Simulation summary

Formula & Symmetry & System & Functional & Remark & Result & experiment \\
\hline
orthorhombic CrErO$_{3}$ (121) & - & - & r2SCAN+U+rVV10 & about 0.4 eV less on a face of like energy; 4f levels left out & semi-local DFT electron affinity (EA) 3.02 eV; E$_{vac}$ − E$_{VBM}$ (semilocal DFT) 6.04 eV & - \\
ZrMn2 & P63/mmc & double counting: following, kelvin: 600 & r2SCAN+DMFT at 600 K & - & share of the density of states projected onto magnetic ions at the poorer gap edge in dynamical mean-field theory (0 if there is no gap or a wide band sets it) 0.00 % & - \\
Ge$_{7}$SnTe$_{8}$ & #160 & - & HSE06 with spin-orbit coupling where it matters, averaged at 300 K, over all directions & - & average hole effective mass (HSE06) 0.19 m₀ & - \\
cubic perovskite LaO$_{3}$Ti (210) & - & - & r2SCAN+rVV10 & - & surface energy per unit area 1.60 J/m^2 & - \\
GeMn$_{3}$Sn$_{2}$ & #191 & double counting: fixed, kelvin: 600 & r2SCAN+DMFT at 600 K with a fixed double counting & - & share of the density of states projected onto magnetic ions at the poorer gap edge in dynamical mean-field theory (0 if there is no gap or a wide band sets it) 0.00 % & - \\
CaPd$_{5}$ (10-10) & #191 & - & DFT (r2SCAN) & - & surface energy per unit area 1.38 J/m^2 & - \\
Co$_{2}$Ni$_{3}$ & #166 & - & DFT (r2SCAN) & - & shear elastic modulus 104 GPa; Young modulus 269 GPa & Co0.4Ni0.6 (alloy, Fm-3m): Young's modulus 199.07 GPa (film, electrodeposited) \\
W3Mn3C & Fd-3m, cubic & - & DFT (r2SCAN) & - & volume 12.8 Å^3/atom & - \\
BO$_{2}$Tl & #76 & - & DFT (r2SCAN) & - & volume 16.1 Å^3/atom & volume 15.91 Å³/atom (diffraction) \\
Nb2Sn & P42/mnm & (110) surface & DFT (r2SCAN) & - & surface energy per unit area 1.34 J/m^2 & - \\
Sr2Zn2Al & Immm & (013) surface & DFT (r2SCAN) & - & workfunction 2.94 eV & - \\
AlCo$_{2}$Y$_{2}$ & #71 & - & DFT (PBEsol) & - & calculated band gap E$_{g}$ 0.00 eV & - \\
AlGa$_{2}$Te$_{3}$ & #12 & - & vdW-DF3-opt2 & - & enthalpy of formation -0.35 eV atom⁻¹ & - \\
ZrSi2 & Cmcm & (021) surface & DFT (PBEsol) & - & workfunction 4.78 eV & ZrSi2 (Cmcm): work function 3.95 eV \\
CdHgS$_{2}$ (001) & #122 & - & r2SCAN+rVV10 & - & surface energy per unit area 0.52 J/m^2 & - \\
Cd$_{4}$S$_{3}$Te & #121 & - & r2SCAN+rVV10 & - & bulk modulus B$_{0}$ 57 GPa & - \\
Na3AlTe3 & P21/c & - & hybrid DFT (HSE06) & - & calculated band gap E$_{g}$ 2.87 eV & - \\
IrS$_{4}$ & #12 & - & G0W0 with spin-orbit coupling & - & calculated band gap E$_{g}$ 1.99 eV & - \\
AsCdK & #129 & - & an optimally tuned hybrid (PBE-based) & - & tuned short-range exact-exchange mixing parameter 23.4 %; spread of the Wannier function used for tuning 4.04 Å² & - \\
C15 LaRu$_{2}$ & - & compare: mixture & RPBE & - & volume V from the Hammer–Hansen–Nørskov functional (RPBE) 19.52 Å^3/atom; E$_{form}$ (GGA-RPBE) -0.089 eV atom⁻¹; maximum atomic moment m$_{max}$ at the RPBE level 0.00 μ_B & volume 19.05 Å³/atom (diffraction) \\
Mg$_{2}$PdSr & #63 & - & DFT (r2SCAN) & - & volume 25.3 Å^3/atom & - \\
AsGaSr & #62 & - & DFT (r2SCAN) & - & ρ 4.94 g/cm^3; E$_{compound}$ − E$_{competing}$ phases 19 meV atom⁻¹; E$_{coh}$ 3.46 eV atom⁻¹; density of states at the Fermi level 0.05 per eV per atom & - \\
Ca12V7TcO32 & P1 & - & hybrid DFT (HSE06) & - & calculated band gap E$_{g}$ 3.02 eV & - \\
Cu$_{3}$Sb$_{4}$Sc$_{3}$ & #220 & - & DFT (r2SCAN) & - & magnetic moment per atom 0.00 μB per atom & - \\
monazite-type O$_{4}$SeSr & - & - & DFT (r2SCAN) & - & calculated band gap E$_{g}$ 4.62 eV & - \\
Mo$_{24}$ScW$_{7}$ (311) & #225 & - & DFT (r2SCAN) & - & surface energy per unit area 3.39 J/m^2 & - \\
CCuF$_{3}$O$_{3}$Se & #148 & - & r2SCAN+rVV10 & - & enthalpy of formation -1.00 eV atom⁻¹ & - \\
AsIrSe & #198 & - & r2SCANh & - & calculated minimum direct band gap 2.61 eV; calculated energy gap including spin-orbit interaction 2.11 eV; ρ 10.90 g/cm^3; E$_{compound}$ − E$_{competing}$ phases 8 meV atom⁻¹ & AsIrSe (pyrite type, Pa-3): density 10.97 g/cm³ (298 K, X-ray density) \\
K3Tb(PO4)2 & P21/m & - & DFT (r2SCAN) & 4f moments left out & magnetic moment per atom 0.00 μB per atom & - \\
Li2VSiO5 & P4/nmm & - & r2SCAN+U & - & enthalpy of formation -2.72 eV atom⁻¹ & - \\
PtRu$_{2}$ & #139 & - & DFT (r2SCAN) & - & magnetic moment per atom 0.00 μB per atom & - \\
BaNbS$_{3}$ & #194 & - & r2SCAN+rVV10 & - & bulk modulus B$_{0}$ 57 GPa & - \\